[r²SCAN] BaAg2Zn2 in I4/mmm, #139, Li-on-Zn substitution, 1/10 substitution: mean density of states in a window of roughly ±0.4 eV centred on EF = 0.475 states/eV per atom
[HSE] Ca2CrTaO6 in C2/m, neutral Cr vacancy, 40-atom cell (remark: not the ground state; doubtful: the result may owe much to the strain of another method's geometry): calculated largest gap near EF = 1.363 eV, calculated energy of the lowest unoccupied state relative to the highest occupied state = 1.363 eV
[rVV10] Hf2Ta2Se7Te in Pm, #6, Bi-on-Se substitution (site 5 of 7), 1/14 substitution: substitution energy E_sub = 2.14 eV
[r²SCAN] Cs2CaZn2S4 in C2/m: K0 = 32 GPa
[BEEF-vdW] (010) SrLaAgSTe2 surface in Cmcm, #63, 14.4 Å slab (remark: doubtful: it includes the strain energy of another functional's geometry): surface energy = 0.56 J m-2
[r²SCAN] (11-20) Ti4SnN2O surface in P-6m2, #187, 7.6 Å slab: nearest-neighbor distance averaged over all atoms = 2.137 Å, distance between the top and bottom atomic planes of the slab = 6.809 Å, minimum distance between any two atoms = 1.954 Å
[PET-OMat-S (machine-learned potential)] CoPt2 in I41/amd, (110) surface, 8.0 Å film: surface energy = 2.16 J m-2
[HSE] ZrRuIrAl in F-43m, #216: calculated direct band gap = 0.749 eV
[r²SCAN] TaMo7 in R-3m, #166, W-on-Mo substitution (site 2 of 4), 1/28 substitution: lattice constant a = 4.480 Å, lattice parameter c = 21.94 Å, average distance from the impurity site to the 8 nearest atoms = 2.745 Å, change in cell volume per atom = 0.056 %
[HISS] (100) Ni2PtF8 surface in C2/m, #12, 9.2 Å slab (remark: not the ground state): calculated band-gap energy = 5.12 eV
[GGA-PBEsol] (110) ZnBr2 surface in I-42d, #122, 10.2 Å slab: E_vac − E_VBM = 7.07 eV
[HSE03] Mg2Cd3Te5 in C2, (100) surface, 15.3 Å film: calculated band-gap energy = 1.57 eV; vs observed: Cd0.6Mg0.4Te (alloy, F-43m): band gap 2.35 eV (film, 5 K)
[r²SCAN+D3(BJ)] 1T-PdS2: lattice constant a = 3.556 Å, lattice parameter c = 4.766 Å, calculated density = 5.428 g/cm³, nearest-neighbor distance averaged over all atoms = 2.392 Å, S–neighbour distance averaged over the 3 closest atoms = 2.392 Å; vs observed: PdS2 (orthorhombic, Pbca): density 4.71 g/cm³
[HSE] Ga5Al3N4P4 in Pm, #6: calculated largest gap near EF = 0.215 eV, calculated energy of the lowest unoccupied state relative to the highest occupied state = 0.215 eV
[MACE-MPA-0+D3(BJ) (machine-learned potential)] LaHCl2 in P6_3/mmc, #194, neutral Li interstitial defect, supercell size: 32 atoms, reference: pure elements: E_f = -0.71 eV
[r²SCAN+D3(BJ)-ATM] (001) LaAuZn2 surface in Cmcm, #63, 6.8 Å slab (remark: doubtful: it includes the strain energy of another functional's geometry): surface energy = 1.20 J m-2
[GGA-PBEsol] V5Ge in Cmmm, #65: K0 = 198 GPa
[r²SCAN+rVV10] YNiSn in P-62m, (10-10) surface, 6.2 Å film: vacuum work function = 3.38 eV
[SCAN+rVV10] Bi3Se3O in P6_3/m, #176 (remark: doubtful): mean density of states in a window of roughly ±0.4 eV centred on EF = 0.301 states/eV per atom
[HISS] (010) Sr2ZnGeN surface in P2_1/m, #11, 7.5 Å slab (remark: doubtful): CBM depth below vacuum = 2.49 eV
[r²SCAN] (100) BaAu surface in Pnma, #62, 8.3 Å slab: vacuum work function = 2.02 eV
[r²SCAN+SOC] Hf2Zr2O in P4/mmm, #123, neutral vacancy on the Hf sublattice (12-fold site), calculated in a cell of 40 atoms: mean density of states in a window of roughly ±0.4 eV centred on EF = 0.755 states/eV per atom
[HSE12s] CoNi2Al2, (001) slab, ca. 7 Å thick, in the ordered crystal's own setting, outermost Ni sites occupied by Ag (remark: doubtful): vacuum work function = 4.41 eV
[GGA-PBEsol] Hf2NiP in P21/m, (010) surface, 7.1 Å film: vacuum work function = 3.81 eV
[PBEsol+DMFT] Ag2Cr3TaS8 in P2/m, #10, neutral vacancy on the S sublattice (next to 2 Ag and 3 Cr), calculated in a cell of 28 atoms (remark: not the ground state): largest long-lived d-shell local moment in the paramagnetic state = 3.232 Bohr magnetons, maximum instantaneous local moment of a d shell = 3.456 Bohr magnetons
[GGA-PBEsol] (010) RbTlO surface in C2/m, #12, 11.0 Å slab: CBM depth below vacuum = 1.91 eV
[rMS-RPBEl] (110) Ru4Ir5 surface in I4/mmm, #139, 11.4 Å slab: mean density of states in a window of roughly ±0.2 eV centred on EF = 1.138 states/eV per atom
[BEEF-vdW] TaNb3C2N2 in P-6m2, #187, neutral O interstitial defect, calculated in a cell of 32 atoms: mean density of states in a window of roughly ±0.4 eV centred on EF = 0.353 states/eV per atom
[HSE] (100) Na2ZnPH surface in P2_1/m, #11, 17.9 Å slab: surface energy = 0.28 J m-2
[sX-LDA] MgZnS2 in Pmc21, (010) surface, 6.8 Å film (remark: doubtful: it includes the strain energy of another functional's geometry): surface energy = 0.64 J m-2
[AM05] La2FeZnO6 in R-3, #148: mean density of states in a window of roughly ±0.4 eV centred on EF = 0.417 states/eV per atom, spin polarization near EF = -86.46 %, largest on-site spin moment = 1.766 Bohr magnetons
[HSE] Mg3Ga13 in Amm2, #38, Al-on-Ga substitution (site 3 of 7), 1/26 substitution: substitution energy E_sub = 0.09 eV